First-principles data

According to DFT-PBEsol, BiIn2SbO4 (#10) has a volume of 16.2 Å³ per atom.

According to DFT-HSE06, PdTa5 (#2) has a volume of 17.5 Å³ per atom.

According to DFT-r2SCAN, ScCaSe2 (#129) has a volume of 23.0 Å³ per atom.

According to PET-OMat-S+D3(BJ) (machine-learned potential), Hf2S2SeTe (#6) has a volume of 24.3 Å³ per atom.

According to MACE-MPA-0 (machine-learned potential), trirutile WNbLiO6 has a volume of 12.0 Å³ per atom. When WNbLiO6 (P-421m) is measured, the volume is 11.29 Å³/atom (diffraction).

According to SG4, ZrNi2Si2 (Fmmm) has a volume of 13.4 Å³ per atom. Experimentally, ZrNi2Si2 (I4/mmm) has a volume of 13.61 Å³/atom (diffraction).

According to DFT-PBEsol, SnAg2BeS4 (#82) has a volume of 20.6 Å³ per atom.

According to PET-MAD-S 1.6 (machine-learned potential), CdCs2GeTe4 (#121) has a volume of 39.1 Å³ per atom.

According to r2SCAN+D3(BJ), Sn3V2S10 (#12) has a volume of 20.9 Å³ per atom.

According to DFT-PBEsol, AuAgTa16 (#12) has a volume of 17.6 Å³ per atom.

At the DFT-PBEsol level, IrPt (P4/nmm) shows a volume of 14.6 Å³ per atom.

At the DFT-HSE06 level, Cd2Sr (#74) shows a volume of 29.9 Å³ per atom. Measurements on Cd2Sr (Imma) find a volume of 28.46 Å³/atom (diffraction).

At the DFT (LDA) level, CuCo2NbTi (#26) shows a volume of 12.8 Å³ per atom.

According to DFT-r2SCAN, YSc2N3 (P4/nmm) has a volume of 12.6 Å³ per atom.

According to SevenNet-0 (machine-learned potential), matlockite-type BaFI (#129) (remark: doubtful: it relaxed to a cell whose proportions differ from the given one's by over 8%) has a volume of 31.3 Å³ per atom. In experiments on BaFI (P4/nmm), the volume is 28.74 Å³/atom (diffraction).

At the SCAN level, rock-salt VN (Fm-3m) shows a volume of 8.6 Å³ per atom. Measurements on it find a volume of 8.82 Å³/atom (293 K, diffraction).